First-principles data

We ran r2SCAN meta-GGA on a sheet of NiPS3 [C2/m] (2 layers) (remark: not the ground state) and found that its EA is 4.89 eV. When a two-dimensional crystal of SnGePI [Pmn2₁] (1 layer) is calculated with DFT-LDA, the EA is 4.44 eV. We ran RPBE on a t-ZrO₂(100) slab (9.0 Å film) and found that its EA is 2.21 eV. Experiment gives ZrO2 (phase not stated) an electron affinity of 2.5 eV. When the (101) surface of beta-BaZn2As2 [I4/mmm] (11.7 Å film) is calculated with r2SCAN+D3(BJ), the EA is 3.96 eV. We ran DFT-LDA on a two-dimensional crystal of PbSnO₂ [P4mm] (1 layer) (remark: doubtful) and found that its EA is 2.02 eV. When Si replacing B in a sheet of BAs (1 in 16) is calculated with DFT (PBE), the EA is 4.56 eV. When a Sn₂CGe(112̄0) slab [R3m] (7.9 Å film) is calculated with RPBE, the EA is 3.90 eV. We ran HSE06 hybrid DFT on a two-dimensional crystal of BiSbSTe₂ [R3m] (2 layers) (remark: doubtful) and found that its EA is 4.03 eV. We ran revPBE+D3(BJ) on a SnSeS(110) slab [Imma] (13.3 Å film) and found that its EA is 5.11 eV. When the (001) surface of LiScO2 [P41212] (9.9 Å film) is calculated with HSE06 hybrid DFT, the EA is 1.34 eV. We ran r2SCAN+rVV10 on the (110) surface of zircon-type ScPO4 [I41/amd] (4.7 Å film) and found that its EA is 3.51 eV. When a sheet of HfS3 [P21/m] (1 layer) is calculated with DFT (PBEsol), the EA is 4.92 eV. When a thin (112̄0)-oriented layer of ordered Mg₀.₅Cd₀.₅S (about 8 Å thick ({110} on the underlying cubic axes)) is calculated with DFT (PBEsol), the EA is 3.91 eV. We ran r2SCAN meta-GGA on a Cd₂ZnSSe₂(100) slab [I4̄m2] (8.4 Å film) and found that its EA is 4.05 eV. We ran WC on a TiRuTe(110) slab [F4̄3m] (8.6 Å film) and found that its EA is 3.83 eV. We ran revTPSS on a two-dimensional crystal of alpha-SnSe [Pnma] (4 layers) and found that its EA is 3.67 eV. Experimentally, SnSe (orthorhombic (GeS-type, Pnma)) has an electron affinity of 4.03 eV ((100) face, photoemission plus optical absorption). We ran DFT (PBE) on an ordered PbS₀.₅Te₀.₅(010) slab [C2/m] (17.6 Å film) and found that its EA is 3.80 eV. When the (100) surface of ZrGeO4 [C2/m] (11.2 Å film) is calculated with HSE06@PBE, the EA is 2.83 eV. When a two-dimensional crystal of Sb₂Se₂Te [R3̄m] (1 layer) is calculated with r2SCAN+D3(BJ), the EA is 4.49 eV. When a MgO(110) slab [Fm3̄m] (9.0 Å film) is calculated with r2SCAN meta-GGA, the EA is 2.31 eV. In the lab, MgO (Fm-3m) shows an electron affinity of 1 eV. When a sheet of Sb3InGa2Se6Te3 is calculated with DFT (PBEsol) (remark: doubtful), the EA is 4.28 eV. We ran DFT (PBE) on an orthorhombic SrZrO₃(100) slab [Pnma] (11.8 Å film) and found that its EA is 2.14 eV. We ran PW91 on the (110) surface of NbN [I41md] (7.2 Å film) and found that its EA is 2.72 eV. When an ordered Cd₀.₅Zn₀.₅Se₀.₂₅Te₀.₇₅(112̄0) slab [R3m] (11.1 Å film) is calculated with DFT (PBE), the EA is 4.04 eV. When the (11-20) surface of NaBiSe2 [R3m] (9.8 Å film) is calculated with HSE06@PBE, the EA is 3.63 eV. We ran PBE+D3(BJ) on a two-dimensional crystal of beta-GaSe (3 layers) and found that its EA is 4.02 eV. As measured, GaSe (phase not stated) has an electron affinity of 3.35 eV. We ran SCAN on a Cd₂PCl(112̄0) slab [P3m1] (4.3 Å film) and found that its EA is 3.67 eV. We ran HSE06@PBE on a CuPt-ordered In₀.₅Ga₀.₅P(112̄0) slab [R3m] (8.0 Å film) and found that its EA is 3.74 eV. We ran DFT (PBE) on a SnHfO₄(110) slab [I4₁md] (9.7 Å film) and found that its EA is 5.52 eV. We ran DFT-LDA on an ordered In₀.₄Ga₀.₄Al₀.₂P(010) slab [Imm2] (7.9 Å film) and found that its EA is 4.42 eV. When a (001) film of TiO2 (about 9 Å thick, with S for the outermost O) is calculated with HSE06 hybrid DFT, the EA is 4.70 eV. We ran DFT (PBE) on an ordered Mg₀.₅Zn₀.₅O(010) slab [Pmc2₁] (17.0 Å film) and found that its EA is 4.30 eV.